Calculated properties

We ran hybrid DFT (HSE06) on MnCr2Se4 (C2/m) and found that its high-frequency dielectric constant is 10.0, its refractive index n is 3.17, its birefringence δ is 0.339, its optical reflectivity at photon energies below Eg is 0.271 and its electronic polarizability αe is 25.7 Å³ per formula unit.

When CaMgP2Se6 (R3) is calculated with r²SCAN and r²SCAN+rVV10, the high-frequency dielectric constant is 5.72, the ionic dielectric constant ε_ion is 2.32, the refractive index n is 2.39, the birefringence δ is 0.373, the optical reflectivity at photon energies below Eg is 0.168 and the electronic polarizability αe is 37.1 Å³ per formula unit.

We ran r²SCAN+rVV10 and HSE06 on CuSO4·5H2O (P-1) (remark: has imaginary modes) and found that its high-frequency dielectric constant is 2.36, its refractive index n is 1.54, its birefringence δ is 0.033, its optical reflectivity at photon energies below Eg is 0.045, its electronic polarizability αe is 12.9 Å³ per formula unit and its maximum polar-mode LO frequency ωLO is 3606 cm⁻¹. In experiments on it, the refractive index is 1.514 (triclinic, single value listed) and the size of the birefringence is 0.03 (chalcanthite, at 589 nm).

When Zn2Ti3O8 (C2/m) is calculated with hybrid DFT (HSE06), the high-frequency dielectric constant is 4.60, the refractive index n is 2.15, the birefringence δ is 0.344, the optical reflectivity at photon energies below Eg is 0.133 and the electronic polarizability αe is 18.8 Å³ per formula unit.

We ran r²SCAN+U and PBEsol+U on iron orthogermanate (I4_1/a) and found that its high-frequency dielectric constant is 4.85, its ionic dielectric constant ε_ion is 6.05, its refractive index n is 2.20, its birefringence δ is 0.001, its optical reflectivity at photon energies below Eg is 0.141 and its electronic polarizability αe is 10.1 Å³ per formula unit.

When Ba2La2NiTe2O12 (R-3) is calculated with hybrid DFT (HSE06), the high-frequency dielectric constant is 3.96, the refractive index n is 1.99, the birefringence δ is 0.076, the optical reflectivity at photon energies below Eg is 0.110 and the electronic polarizability αe is 30.8 Å³ per formula unit.

When Ge2SeS (R3m) is calculated with hybrid DFT (HSE06), the high-frequency dielectric constant is 8.10, the refractive index n is 2.85, the birefringence δ is 0.404, the optical reflectivity at photon energies below Eg is 0.230 and the electronic polarizability αe is 16.7 Å³ per formula unit.

When Sr2BiFeO6 (P2_1/c) is calculated with hybrid DFT (HSE06), the high-frequency dielectric constant is 5.20, the refractive index n is 2.28, the birefringence δ is 0.047, the optical reflectivity at photon energies below Eg is 0.152 and the electronic polarizability αe is 18.5 Å³ per formula unit.

When Cu3Fe4V6O24 (P1) is calculated with r²SCAN+U and HSE06, the high-frequency dielectric constant is 4.64, the ionic dielectric constant ε_ion is 10.2, the refractive index n is 2.15, the birefringence δ is 0.115, the optical reflectivity at photon energies below Eg is 0.134 and the electronic polarizability αe is 60.1 Å³ per formula unit.

We ran r²SCAN and HSE06 on T′-samarium cuprate (I4/mmm) and found that its high-frequency dielectric constant is 4.66, its ionic dielectric constant ε_ion is 12.0, its refractive index n is 2.16, its birefringence δ is 0.270, its optical reflectivity at photon energies below Eg is 0.135 and its electronic polarizability αe is 12.0 Å³ per formula unit. As measured, it has an electronic permittivity of 6.5 (single crystal, in the basal plane, 300 K, infrared reflectance).

We ran hybrid DFT (HSE06) on CaGeN2 (I-42d) and found that its high-frequency dielectric constant is 4.93, its refractive index n is 2.22, its birefringence δ is 0.062, its optical reflectivity at photon energies below Eg is 0.144 and its electronic polarizability αe is 7.11 Å³ per formula unit.

We ran hybrid DFT (HSE06) on antipovite (Cu5O2(PO4)2) and found that its high-frequency dielectric constant is 3.49, its refractive index n is 1.87, its birefringence δ is 0.188, its optical reflectivity at photon energies below Eg is 0.092 and its electronic polarizability αe is 21.0 Å³ per formula unit.

When antifluorite sodium sulphide (Fm-3m) is calculated with DFT (r2SCAN), the high-frequency dielectric constant is 3.20, the ionic dielectric constant ε_ion is 2.97, the refractive index n is 1.79, the birefringence δ is 0.000, the optical reflectivity at photon energies below Eg is 0.080 and the electronic polarizability αe is 6.97 Å³ per formula unit.

We ran hybrid DFT (HSE06) on MgMoF5 (C2/c) and found that its high-frequency dielectric constant is 2.22, its refractive index n is 1.49, its birefringence δ is 0.022, its optical reflectivity at photon energies below Eg is 0.039 and its electronic polarizability αe is 6.52 Å³ per formula unit.

When Ba2MgB6O12 (R-3) is calculated with DFT (r2SCAN), the high-frequency dielectric constant is 2.83, the ionic dielectric constant ε_ion is 4.50, the refractive index n is 1.68, the birefringence δ is 0.111, the optical reflectivity at photon energies below Eg is 0.065 and the electronic polarizability αe is 21.7 Å³ per formula unit.

When RhGeSbO6 (P-31c) is calculated with hybrid DFT (HSE06), the high-frequency dielectric constant is 5.06, the refractive index n is 2.25, the birefringence δ is 0.071, the optical reflectivity at photon energies below Eg is 0.148 and the electronic polarizability αe is 12.9 Å³ per formula unit.

We ran hybrid DFT (HSE06) on HgZn3S4 (Pmn2_1) and found that its high-frequency dielectric constant is 5.61, its refractive index n is 2.37, its birefringence δ is 0.035, its optical reflectivity at photon energies below Eg is 0.165 and its electronic polarizability αe is 24.3 Å³ per formula unit.

When Cs2P2S6 (Immm) is calculated with hybrid DFT (HSE06), the high-frequency dielectric constant is 3.53, the refractive index n is 1.88, the birefringence δ is 0.205, the optical reflectivity at photon energies below Eg is 0.093 and the electronic polarizability αe is 32.1 Å³ per formula unit.

When SrLa2Fe2O7 (I4mm) is calculated with r²SCAN+U and HSE06, the high-frequency dielectric constant is 4.88, the ionic dielectric constant ε_ion is 67.5, the refractive index n is 2.21, the birefringence δ is 0.009, the optical reflectivity at photon energies below Eg is 0.142 and the electronic polarizability αe is 20.9 Å³ per formula unit.

When CaY4S7 (Cm) is calculated with DFT (r2SCAN), the high-frequency dielectric constant is 6.02, the ionic dielectric constant ε_ion is 15.8, the refractive index n is 2.45, the birefringence δ is 0.117, the optical reflectivity at photon energies below Eg is 0.177 and the electronic polarizability αe is 41.6 Å³ per formula unit.

We ran r²SCAN and r²SCAN+rVV10 on BaGeSiS4 (P21/m) and found that its high-frequency dielectric constant is 5.02, its ionic dielectric constant ε_ion is 5.05, its refractive index n is 2.24, its birefringence δ is 0.207, its optical reflectivity at photon energies below Eg is 0.147 and its electronic polarizability αe is 24.3 Å³ per formula unit.

When K2TeOF4 (Cmcm) is calculated with hybrid DFT (HSE06), the high-frequency dielectric constant is 2.25, the refractive index n is 1.50, the birefringence δ is 0.039, the optical reflectivity at photon energies below Eg is 0.040 and the electronic polarizability αe is 9.85 Å³ per formula unit.

When copper(II) pyroarsenate (C2/c) is calculated with r²SCAN and HSE06, the high-frequency dielectric constant is 3.37, the ionic dielectric constant ε_ion is 4.38, the refractive index n is 1.84, the birefringence δ is 0.145, the optical reflectivity at photon energies below Eg is 0.087 and the electronic polarizability αe is 14.6 Å³ per formula unit.

We ran r²SCAN+U and HSE06 on hexagonal YMO (P6_3cm) and found that its high-frequency dielectric constant is 4.49, its ionic dielectric constant ε_ion is 13.5, its refractive index n is 2.12, its birefringence δ is 0.088, its optical reflectivity at photon energies below Eg is 0.129 and its electronic polarizability αe is 7.99 Å³ per formula unit. In the lab, it shows a refractive index of 4 (hexagonal, far infrared, 15 to 50 cm-1, far-infrared transmission).